formula	space group	theory	remark	magnetic moment [μB per atom]	measured
ScNiP	P-62m	GGA-PBE	-	0.0	-
trigonal EuMg2Sb2	P-3m1	GGA-PBE	-	1.4	saturation moment per atom 1.4 μB (trigonal CaAl2Si2-type, single crystal, in a saturating field, 1.8 K, isothermal magnetization up to 5.5 T)
CuHfNS	P4/nmm	r²SCAN	-	0.0	-
elpasolite Cs2LiCeBr6	-	r2SCAN+rVV10	the magnetic order is undecided	0.1	-
tetragonal KLaH3	P4/nmm	GGA-PBE	-	0.0	-
LiBr	F-43m	r²SCAN	-	0.0	-
monoclinic KAuTe2	C2/m	rev-vdW-DF2	-	0.0	-
orthorhombic Tl2HgSnSe4	C222	r2SCAN+rVV10	-	0.0	-
Sc2Ir6B3	R-3m	GGA-PBE	-	0.0	-
rhombohedral Na4MnOF4	R3m	r²SCAN	-	0.0	-
monoclinic CsZnAlSe3	Pm	r²SCAN	-	0.0	-
LaI9	R-3c	r2SCAN+rVV10	-	0.0	-
tetragonal KCrSe	P4/nmm	r2SCAN+rVV10	-	0.0	-
tetragonal Zn3FeTe4	P-4m2	r²SCAN	-	0.0	-
LiFeO2	P63mc	r2SCAN+U	-	0.0	-
La3Co2Os6B6	Fmmm	r²SCAN	-	0.0	-
PrCo5P3	Cmcm	GGA-PBE	4f moments left out	0.0	-
monoclinic K2S3O10	C2	GGA-PBE	-	0.0	-
KBaFeH6	F-43m	r²SCAN	the magnetic order is undecided	0.1	-
BaAg2GeS4	I-42m	r²SCAN	-	0.0	-
cubic ScPdAs	F-43m	r2SCAN+rVV10	-	0.0	-
monoclinic K2MnV4O12	P2_1/c	r2SCAN+U	the magnetic order is undecided	0.3	-
MgSO4	R-3	r2SCAN+rVV10	-	0.0	-
orthorhombic Cs2CuSb	Cmcm	HSE	-	0.0	-